Calculated properties

## Ga2TeS, sheet
GLLB-SC results
hole mass (harmonic mean over directions): 0.230 m_e

## AuSnSbTe3 in P21/m, #11
PBEsol results
volume: 28.9 Å³/atom

## TlCdFBr2 in P21/m, #11, 2D sheet, 2 layers
rev-vdW-DF2 results
electron affinity: 3.65 eV

## ErCuSi in P63/mmc, #194
r2SCAN results
density of states within about 0.4 eV of the Fermi level: 1.167 states/eV per atom
spin polarisation near the Fermi level: -66.35 %
largest spin moment on one atom: 2.962 μB
experimental value: ordered moment = 9.1 μB (for Er, neutron powder diffraction)

## monoclinic AlNbO4(001) surface, 6.2 Å film
HSE06@PBE results
electron affinity: 2.37 eV

## PtCu2Al in F-43m, #216
HSE06 results
remark: doubtful: it includes the strain energy of another functional's geometry
energy of formation: -0.55 eV/atom

## TaWReS6 in Cm, #8
optB88-vdW results
remark: doubtful: it includes the strain energy of another functional's geometry
energy of formation: -1.07 eV/atom

## Cd4Te2SSe in Cm, #8
PBEsol+D3(BJ) results
mean electron mass: 0.07 m_e

## Zr2Ni3CuGa2(11-20) surface in P3m1, #156, 6.1 Å film
PBEsol results
density of states within about 0.2 eV of the Fermi level: 0.894 states/eV per atom

## Mg2Sc6O(111) surface in Fm-3m, #225, 15.6 Å film
PBEsol results
surface energy: 1.27 J/m2

## Sc2BiSbSe6 in Cm
SevenNet-0+D3(BJ) (machine-learned potential) results
shear modulus (Hill average): 16.92 GPa
Young's modulus (Hill average): 44.54 GPa
highest zone-centre vibration of the computed cell: 248.4 cm⁻¹
Poisson's ratio (Hill average): 0.316

## BaI4 in P-1, (100) surface, 11.5 Å film
r2SCAN results
calculated band gap: 1.76 eV